DFT results

With HSE06, we obtain for CaHg3Te4 (space group P-43m) a computed bandgap energy of 0.82 eV. With r²SCAN+rVV10, we obtain for Dy4InSe3 (space group I4/mmm) (remark: 4f levels left out) a computed bandgap energy of 0.00 eV. With r²SCANh, we obtain for In17Al18SiP36 (space group Pm) a computed bandgap energy of 0.00 eV. With GW (G₀W₀@r²SCAN), we obtain for Ag3PS4 (space group Pmn21) (start: r²SCAN) a computed bandgap energy of 2.40 eV. Measurements on it find an optical gap of 2.43 eV (at room temperature, by diffuse reflectance). Calculations on HgGa2Se2 (space group R-3m) with DD-RSH-CAM with spin-orbit coupling yield a computed bandgap energy of 2.06 eV. Calculations on Al2GeI8 (space group C2/m) with r²SCAN+rVV10 yield a computed bandgap energy of 2.90 eV. Calculations on ZnIn2SnO6 (space group Ibca) with DD-r²SCANH with spin-orbit coupling yield a computed bandgap energy of 3.59 eV. With r²SCANh, we obtain for ordered Ag2GaBSe0.125S3.875 (space group P1) a computed bandgap energy of 2.77 eV.